DFT results

At the DFT-PBE level, Fe<sub>2</sub>CoNi (110) (P4/mmm, no. 123) (6.2 Å thin film) shows a net magnetization of 2.09 Bohr magnetons per atom. At the DFT-r2SCAN level, Zn2Cd2TeSe2S (P2) shows a volume per atom of 26.2 Å^3/atom. According to rVV10, a sheet of 1T-HfS2 (P-3m1) (3 layers) has a valence band maximum below the vacuum level of 6.52 eV. According to DFT (LDA), a neutral interstitial lithium atom (Li<sub>i</sub>) in alpha-gallium oxide (R-3c, no. 167) (supercell of 40 atoms, under oxygen-rich conditions) (remark: doubtful: it includes the strain energy of another functional's geometry) has a defect formation enthalpy ΔH<sub>f</sub> of 0.62 eV. At the MACE-MPA-0+D3(BJ) (machine-learned potential) level, a 2D sheet of ordered Zr<sub>0.25</sub>Ti<sub>0.75</sub>Se<sub>2</sub> (remark: doubtful: the cell and its end members may not have kept one structure) shows an E<sub>mix</sub> (reference: TiSe<sub>2</sub> and ZrSe<sub>2</sub> sheets of the same type) of 13.09 meV/atom. According to HSE06@PBE, ordered Cs<sub>2</sub>Zn<sub>0.5</sub>Hg<sub>0.5</sub>Cl<sub>4</sub> (Pm, no. 6) has a computed bandgap of 4.52 eV. At the PBE0@PBE level, ordered Ge<sub>0.5</sub>Si<sub>0.5</sub>O<sub>2</sub> (001) (P2<sub>1</sub>, no. 4) (21.4 Å thin film) shows a computed minimum direct energy gap of 5.247 eV. According to PET-OMAD-S (machine-learned potential), GeSi<sub>3</sub>C<sub>3</sub>Sn (11-20) (P3m1, no. 156) (6.7 Å thin film) has a specific surface energy of 1.09 J/m2. According to DFT-PBE, Ti<sub>2</sub>CN (11-20) (R-3m, no. 166) (6.1 Å thin film) has an average nearest-neighbor distance ⟨d<sub>NN</sub>⟩ of 2.011 Å, a z<sub>max</sub> − z<sub>min</sub> of the slab's atomic positions of 4.589 Å and a closest atom–atom distance of 1.979 Å. At the DFT-PBEsol level, the (100) surface of α-cristobalite GeO2 (P41212) (9.9 Å film) shows an average nearest-neighbor distance ⟨d<sub>NN</sub>⟩ of 1.770 Å, a z<sub>max</sub> − z<sub>min</sub> of the slab's atomic positions of 7.250 Å and a closest atom–atom distance of 1.757 Å. At the DFT (LDA) level, the (100) surface of HgZnF4 (Cmmm) (3.5 Å film) shows an average nearest-neighbor distance ⟨d<sub>NN</sub>⟩ of 2.076 Å, a z<sub>max</sub> − z<sub>min</sub> of the slab's atomic positions of 2.384 Å and a closest atom–atom distance of 2.022 Å. According to DFT-PBEsol, carbon incorporated on the nitrogen sublattice (C<sub>N</sub>) (next to 3 Ti and 3 W) in Ti<sub>2</sub>TaWN<sub>4</sub> (P3m1, no. 156) (site fraction 1/16) has a ΔE<sub>sub</sub> of 1.32 eV. According to PBE+D3, Bi<sub>2</sub>InSbTe<sub>6</sub> (Cm, no. 8) has a computed bandgap of 0.00 eV. At the MACE-MPA-0 (machine-learned potential) level, ordered Hf<sub>0.5</sub>Ti<sub>0.5</sub>Si<sub>0.5</sub>Ge<sub>0.5</sub> (Pm, no. 6) shows a shear modulus (VRH average) of 85.18 GPa and a Hill Young's modulus E<sub>H</sub> of 213.0 GPa. At the DFT-PBE level, ordered Cd<sub>0.4</sub>Hg<sub>0.2</sub>Zn<sub>0.4</sub>S (11-20) (R3m, no. 160) (4.1 Å thin film) shows an average nearest-neighbor distance ⟨d<sub>NN</sub>⟩ of 2.379 Å, a z<sub>max</sub> − z<sub>min</sub> of the slab's atomic positions of 2.628 Å and a closest atom–atom distance of 2.266 Å. At the DFT-PBE level, Sn substituting for Ga in InGaAl2O6 (R3) (1 in 4) shows a lattice parameter along the a axis of 5.094 Å, a unit-cell parameter c of 13.93 Å, an average nearest-neighbor distance at the 6-coordinate dopant site of 2.197 Å and a per-atom volume change ΔV/V<sub>0</sub> of 3.025 %. According to PET-OMat-S (machine-learned potential), ordered CaSi<sub>0.25</sub>Ge<sub>1.75</sub> (R3m, no. 160) has a formation energy from the elements of -0.47 eV per atom. At the DFT-PBEsol level, ordered Cd<sub>0.5</sub>Zn<sub>0.5</sub>O (11-20) (R3m, no. 160) (5.0 Å thin film) shows a specific surface energy of 0.81 J/m2. At the PBE+D3 level, ordered In<sub>0.5</sub>Ga<sub>0.5</sub>P (11-20) (P3m1, no. 156) (6.0 Å thin film) shows a valence band maximum below the vacuum level of 5.52 eV. According to optB88-vdW, O'3-sodium nickel oxide (100) (C2/m, no. 12) (5.0 Å thin film) (remark: doubtful: the cells may differ in a second way, such as a distortion that only some of them made, so their differences needn't come from the stated change) has an electron affinity χ of 6.29 eV. At the PBE+D3 level, Ga<sub>2</sub>AlSb<sub>3</sub> (010) (Imm2, no. 44) (13.0 Å thin film) shows an electron affinity χ of 4.04 eV. At the DFT-PBEsol level, EuZn<sub>2</sub>P<sub>2</sub> (P-3m1, no. 164) (remark: doubtful) shows an average DOS within approximately ±0.2 eV of the Fermi level of 0.365 states/eV per atom and a spin polarization near the Fermi level of 83.48 %. At the DFT-PBE level, 4H-germanium (0001) (H-terminated 20.0 Å slab) shows a nucleus-to-nucleus film thickness excluding hydrogen atoms of 17.36 Å and a smallest separation between two non-hydrogen atoms of 2.476 Å. At the DFT-r2SCAN level, ordered Sc<sub>0.6</sub>In<sub>0.2</sub>Ga<sub>0.2</sub>N (Cm, no. 8) shows an electron effective mass of 0.70 m_e. At the MACE-MPA-0 (machine-learned potential) level, TiO<sub>2</sub> (titanium dioxide) (P6<sub>2</sub>22, no. 180) shows a volume per atom of 20.2 Å^3/atom. In the lab, TiO2 (P42/mnm) shows a volume of 10.39 Å³/atom (300 K, diffraction). According to DFT-PBEsol, Hf3ZrO8 (I-42m) has a computed bandgap of 4.39 eV. According to optB88-vdW, Pb substituting for In in InF3 (R-3c) (1 in 8) has a total spin moment per cell of 1 μB and a maximum local spin moment of 0.290 μB. According to r2SCAN+rVV10, Pb3S2Se (Immm) (remark: without LO-TO splitting) has an ω<sub>max</sub>(Γ) of 207 cm⁻¹. At the DFT-PBE level, Sc<sub>2</sub>AlGa<sub>3</sub>N<sub>6</sub> (C2/m, no. 12) (remark: doubtful) shows an electron effective mass of 0.63 m_e. At the DFT-PBEsol level, IrS2 (Pa-3) shows a lattice parameter along the a axis of 5.679 Å. According to DFT-PBE, the neutral magnesium vacancy (V<sub>Mg</sub>) in MgMnTi<sub>2</sub>O<sub>6</sub> (R3, no. 146) (supercell size: 40 atoms, reference: pure elements) has a defect formation enthalpy ΔH<sub>f</sub> of 4.46 eV. At the MACE-MPA-0 (machine-learned potential) level, Ga<sub>2</sub>NAs (11-20) (R3m, no. 160) (3.6 Å thin film) shows a specific surface energy of 0.27 J/m2.